Simulation summary

NpRh2Sn (Fm-3m) by r2SCAN => density 12.45 g/cm³, energy above competing phases 49 meV/atom, cohesive energy 5.26 eV/atom, states at Fermi level 1.00 per eV per atom
V2O3F4 (Ima2) by r2SCAN+U => energy of formation -2.6 eV/atom
cubic cesium potassium antimonide by r2SCAN+rVV10 => net moment 0.0 μB/atom
LuCuFeO4 (Cm) by r2SCAN+U => net moment 0.0 μB/atom
NiY2BaO5 (Immm) by r2SCAN+U => net moment 0.0 μB/atom
CeKSe4 (P4/nbm) by r2SCAN => density 4.79 g/cm³, energy above competing phases 24 meV/atom, cohesive energy 3.86 eV/atom
Na2PdCl4 (P4/mmm) by HSE06 => calculated band gap 2.6 eV
orthorhombic bismuth tantalate by r2SCANh => calculated least direct gap 4.40 eV, calculated band gap with spin-orbit coupling 4.10 eV, density 9.12 g/cm³, energy above competing phases -37 meV/atom; vs observed: BiTaO4 (phase not stated): band gap 2.6 eV, density 9.149 g/cm³ (from XRD lattice parameters); BiTaO4 (P-1): band gap 3.06 eV (powder, UV-vis diffuse reflectance)
Zn2CaAs2 (P-3m1) by HSE06 => calculated band gap 1.3 eV
Co2ZrSc (Fm-3m), double counting: fixed, kelvin: 600 by PBEsol+DMFT at 600 K with a fixed double counting => magnetic ions' share of the states at the poorer edge of the gap by DMFT, taken as 0 if there is no gap or a wide band sets it 0.0 %
Mn2Ta Laves phase, no spin by r2SCAN => density 12.54 g/cm³, cohesive energy 4.74 eV/atom, states at Fermi level 1.56 per eV per atom
ThGeO4 (thorium germanate) (I4_1/a) by r2SCAN => electronic permittivity by r2SCAN 4.11
AuIr2Ho6 (P-6) by r2SCAN => volume 24 Å³/atom
PdCa2I2 (P-3m1) by HSE06 => calculated band gap 1.0 eV
CrKRbO4 (P3m1) by HSE06 => calculated least direct gap 4.61 eV
ordered Hf0.5Zr0.5O2 (P-4m2) by HSE06 => calculated band gap 6.0 eV